NiAs-type TiS, -0.8% (10-10) biaxial strain; DFT (PBEsol); lowest optical phonon frequency at Γ (imaginary shown as negative) 258.5 1/cm
SiGe (Fmmm), -1% biaxial strain in the (001) plane; r2SCAN meta-GGA; strain energy per atom 2.337 meV atom⁻¹; average in-plane stress (σ_xx + σ_yy)/2 (tensile > 0) -1.593 GPa
orthorhombic PdV₃ (Cmmm); HSE06 hybrid DFT (remark: doubtful: it includes the strain energy of another functional's geometry); formation energy -0.16 eV atom⁻¹
orthorhombic NiBaO₂ (Cmcm); DFT (PBEsol) (remark: without LO-TO splitting); maximum zone-center phonon frequency (no LO-TO splitting) 596 1/cm
cubic antiperovskite SnCa₃O; r2SCAN meta-GGA; volume per atom 22.4 Å3/atom [experimental value: volume 22.59 Å³/atom (diffraction)]
rhombohedral SrBaAsBr (R3m); r2SCAN meta-GGA; lowest optical phonon frequency at Γ (imaginary shown as negative) 55.63 1/cm; average κ_L at 300 K 1.223 W/m·K; phonon thermal conductivity perpendicular to the c-axis at 300 K 1.482 W/m·K; κ_L along the c axis at 300 K 0.704 W/m·K; average κ_L at 300 K (isotopically pure) 1.227 W/m·K
rhombohedral Zn₃Hg₂Se₄Te (R3m), +1% (0001) biaxial strain; DFT (PBEsol); strain energy per atom 1.529 meV atom⁻¹; average in-plane stress (σ_xx + σ_yy)/2 (tensile > 0) 0.934 GPa
tetragonal NbLaO₄ (I4₁/a), +3% [001] uniaxial strain; DFT (PBEsol); strain energy per atom 4.744 meV atom⁻¹; axial stress under uniaxial loading (tensile positive) 3.618 GPa
Nb3Co (Fm-3m); RPA@r2SCAN; formation energy 0.02 eV atom⁻¹
orthorhombic InS (Pnnm); r2SCAN+D3(BJ) (remark: without LO-TO splitting); maximum zone-center phonon frequency (no LO-TO splitting) 338 1/cm [experimental value: highest zone-centre phonon 317.6 cm⁻¹ (single crystal, 300 K, Raman scattering)]
hexagonal CaKSb (P6₃/mmc); DFT (PBEsol) (remark: doubtful); ε_s 18.9
antifluorite Ca₂Ge; HSE06 hybrid DFT; volume per atom 31.1 Å3/atom [experimental value: Ca2Ge (P63mc): volume 31.39 Å³/atom (diffraction)]
rhombohedral In₂Pt₃Te₂ (R-3m); SevenNet-0 (machine-learned potential); formation energy -0.40 eV atom⁻¹
Sb2Se2Te (R-3m); HSE06+D3; lowest optical phonon frequency at Γ (imaginary shown as negative) 45.56 1/cm
tetragonal CdBa₃N₂O (P4/mmm), constrained to the Ba₃CoN₂O lattice; SevenNet-0 (machine-learned potential) (remark: without LO-TO splitting); maximum zone-center phonon frequency (no LO-TO splitting) 625 1/cm
ScZn3InO6 (R3m), at 2 GPa; HSE06 hybrid DFT; theoretical bandgap energy 3.08 eV